1. NaScZrTe4 (R3m): r2SCAN+rVV10 formation enthalpy -1.19 eV atom⁻¹
2. K5LiSc6Cl12F12 (P21): r2SCAN meta-GGA magnetic moment 0.00 μB/atom
3. Heusler GaZrNi<sub>2</sub> (Fm-3m, no. 225): DFT (PBE) volume 14.3 Å³/atom [experimental value: volume = 14.21 Å³/atom (diffraction)]
4. RhSrNaSi (P4/nmm, no. 129): r2SCAN+rVV10 volume 27.8 Å³/atom
5. Cu<sub>5</sub>ZrSb (P4/nmm, no. 129): r2SCAN meta-GGA formation enthalpy -0.17 eV atom⁻¹
6. Cd<sub>3</sub>HgLi<sub>8</sub>Cl<sub>16</sub> (P2/m, no. 10): HSE06 hybrid DFT calculated E<sub>gap</sub> 4.17 eV
7. CdPbTeO<sub>6</sub> (P-31c, no. 163): HSE06 hybrid DFT calculated E<sub>g</sub> (direct) 0.69 eV
8. Al<sub>2</sub>CrMoB<sub>2</sub>(001) surface (Amm2, no. 38), treated as non-magnetic: r2SCAN meta-GGA surface energy 1.82 J m⁻²
9. Na-doped SnS (10^18.8 cm⁻³) grown at 350 °C with an anion share of 1: HSE (33% exact exchange) acceptor ionization energy E<sub>A</sub> 0.00140 eV
10. BiTlP<sub>2</sub>S<sub>6</sub> (P2<sub>1</sub>, no. 4): HSE06+D3 formation enthalpy -0.42 eV atom⁻¹
11. NaBOTe (Cmc2<sub>1</sub>, no. 36): r2SCAN+rVV10 formation enthalpy -1.34 eV atom⁻¹
12. GaN: GaN with 1 F, 1 N and 1 Si added, and 1 Ga removed, structure 79db79: PBEsol ΔE vs. initial structure -0.58 eV
13. antifluorite Na<sub>2</sub>S (Fm-3m, no. 225), ion: Na, by: vacancy: the learned potential PET-MAD (on structures that it relaxed and DFT didn't) vacancy-mediated Na migration barrier (MLIP) 0.27 eV, MLIP migration energy for three-dimensional vacancy-mediated Na diffusion 0.27 eV
14. {Ca10Y2}[Al3Sc3Mg2](Si12)O48:Ce: DFT (PBEsol) cell constant of the host material (a) 12.039 Å
15. Ge: germanium with 2 N and 1 Si added, in charge state +2, structure a60867: PBEsol ΔE vs. initial structure -0.88 eV
16. KPt2Ge2 (I4/mmm): DFT (PBE) formation enthalpy -0.44 eV atom⁻¹
17. Ta2NbCl7 (I4/mmm), interstitial H: a hydrogen-like model (on r2SCAN+rVV10's band mass) acceptor level of interstitial hydrogen above the valence-band maximum 0.20 eV, distance of the deepest charge transition level from the closer band edge 0.20 eV
18. Ca2Ir2I (P-6m2), (0001) surface, another cut: r2SCAN meta-GGA surface energy 0.57 J m⁻²
19. AuTmO<sub>2</sub> (P6<sub>3</sub>/mmc, no. 194): r2SCAN meta-GGA crystallographic density D<sub>x</sub> 10.54 g/cm^3, decomposition energy (negative if stable) 59 meV/atom
20. Be<sub>4</sub>LaKN<sub>4</sub> (P4/nbm, no. 125), gap: HSE06, wavelength: 589, thickness: 500: r2SCAN with independent particles and HSE06's gap, where absorption reaches 1 per μm (remark: by direct transitions alone, 0.77 eV above the indirect gap) photon energy at which the absorption coefficient reaches 1 μm⁻¹ 3.77 eV
21. Ni<sub>4</sub>YKAs<sub>4</sub>(001) surface (P4/mmm, no. 123), treated as non-magnetic: r2SCAN meta-GGA vacuum work function 1.35 eV
22. Na2PtH6 (Fm-3m): r2SCAN meta-GGA formation enthalpy -0.44 eV atom⁻¹
23. Cu<sub>3</sub>KTe<sub>2</sub> (C2/m, no. 12): r2SCAN meta-GGA magnetic moment 0.00 μB/atom
24. RbGaMo2O8 (P-3m1): r2SCAN meta-GGA calculated E<sub>g</sub> (direct) 4.51 eV